Simulation summary

| crystal | symmetry | system | experiment | theory | remark | result |
|---|---|---|---|---|---|---|
| rock salt strontium oxide | Fm-3m, no. 225 | under uniaxial strain of -1% in the [001] direction | - | DFT-PBEsol | - | E_strained − E_unstrained 0.984 meV per atom; uniaxial normal stress (compression negative) -1.763 GPa |
| SnSi3O8 | P-4, no. 81 | using the GeSi3O8 cell parameters | - | PBE0 | - | calculated band gap Eg 6.57 eV |
| HfTiSSe3 | P3m1, no. 156 | using the HfZrSSe3 cell parameters | - | PBE+D3(BJ) | - | C44 10.54 GPa; VRH Poisson's ratio 0.166 |
| Hf2V | P-3m1 | at 1 GPa | - | DFT-PBE | - | unit cell dimension a 3.141 Å; unit-cell edge length c 13.80 Å; density 11.48 g/cm3; average nearest-neighbor distance ⟨dNN⟩ 2.804 Å |
| Cs2BrI | P4/mmm, no. 123 | -1.5% biaxial strain parallel to (001) | - | GW (G₀W₀@PBE) | - | calculated Eg^dir 5.840 eV |
| Ag3Fe2VO6 | C2/m, no. 12 | - | - | PBE+U | - | magnetic moment per atom 0.00 Bohr magnetons per atom |
| SrCaHf2O6 | P4/mmm, no. 123 | - | - | DFT-PBEsol | - | density 7.002 g/cm3; average nearest-neighbor distance ⟨dNN⟩ 2.214 Å; unit cell dimension a 4.099 Å; unit-cell edge length c 8.197 Å; mean distance between the hafnium site and the 6 closest atoms 2.049 Å |
| zinc blende cadmium oxide | - | - | CdO (Fm-3m): optical gap 2.3 eV | r2SCAN+D4 | doubtful: so small a gap may close between the k-points | calculated band gap Eg 0.04 eV |
| Pd4SiGe | P-6m2, no. 187 | under 3 GPa | - | DFT-PBEsol | - | V/N 14.0 Å³ per atom |
| CaBe2Ge2-type SrPt2As2 | - | +1.5% biaxial strain parallel to (001) | - | DFT-PBEsol | - | unit cell dimension a 4.499 Å; unit-cell edge length c 9.794 Å; density 10.52 g/cm3; average nearest-neighbor distance ⟨dNN⟩ 2.677 Å; shortest As–X distance (X in the first shell) 2.479 Å; largest As–ligand distance in the first coordination shell 2.575 Å |
| B2 NiMn | - | ε = -4.5% along [111], all other strain components zero | - | DFT-PBEsol | - | magnetic moment per atom 2.12 Bohr magnetons per atom |
| HfZrO4 (HZO) | P-4m2, no. 115 | -1.5% biaxial strain parallel to (100) | - | DFT-HSE06 | - | calculated band gap Eg 5.88 eV |
| Fe2RuNiB2 | Fmm2, no. 42 | - | - | DFT-PBE | - | density 8.392 g/cm3; average nearest-neighbor distance ⟨dNN⟩ 2.190 Å; unit cell dimension a 4.345 Å; b lattice parameter 7.216 Å; unit-cell edge length c 7.399 Å; mean distance between the ruthenium site and the 15 closest atoms 2.551 Å |
| LuIn2GaO6 | R3, no. 146 | - | - | DFT (LDA) | - | density 8.086 g/cm3; average nearest-neighbor distance ⟨dNN⟩ 2.036 Å; unit cell dimension a 5.363 Å; unit-cell edge length c 14.11 Å; mean distance between the lutetium site and the 6 closest atoms 2.184 Å |
| TaNbC2 | P-6m2, no. 187 | - | - | DFT-PBE | - | density of states within about 0.2 eV of the Fermi energy 0.447 states/eV per atom |
| GaAl2 | I4/mmm, no. 139 | under 7.5 GPa | - | DFT-PBEsol | - | calculated band gap Eg 0.00 eV |
| CdZnTe2 | P3m1, no. 156 | - | - | DFT-PBEsol | doubtful | static dielectric constant κ 11.6 |
| CsCl-type CuPd | - | - | - | revPBE | - | average band velocity magnitude at EF 3.733 10⁵ m/s |
| InGaSeTe | Ima2, no. 46 | -3.6% biaxial (001) strain at constant perpendicular cell length | - | DFT-r2SCAN | - | E_strained − E_unstrained 18.17 meV per atom; average in-plane stress (σxx + σyy)/2 (tensile > 0) -2.966 GPa |
| cubic GeTiO3 | - | - | - | DFT-PBE | - | formation energy -1.96 eV per atom |
| Cs2Sn4Cl5Br5 | Cm, no. 8 | under uniaxial strain of -1.2% in the [100] direction | - | DFT-PBE | - | E_strained − E_unstrained 0.338 meV per atom; uniaxial normal stress (compression negative) -0.146 GPa |
| InGaP2 | Pmn2_1, no. 31 | -1.5% biaxial strain parallel to (001) | unstrained Ga0.5In0.5P (alloy, F-43m): band gap 1.9 eV (298 K, direct, random alloy (disordered Ga/In)) | HSE06@PBE | - | calculated band gap Eg 1.60 eV |
| beta-MnO2 | P42/mnm | - | formation enthalpy -520 kJ/mol, or -1.8 eV/atom (298 K, Kubaschewski thermochemical tables) | PW91 | not the ground state; doubtful: it includes the strain energy of another functional's geometry | formation energy -1.77 eV per atom |
| Ta | Im-3m | +1.5% biaxial strain in the (110) plane | - | DFT (LDA) | - | density of states within about 0.2 eV of the Fermi energy 1.415 states/eV per atom; average band velocity magnitude at EF 5.728 10⁵ m/s |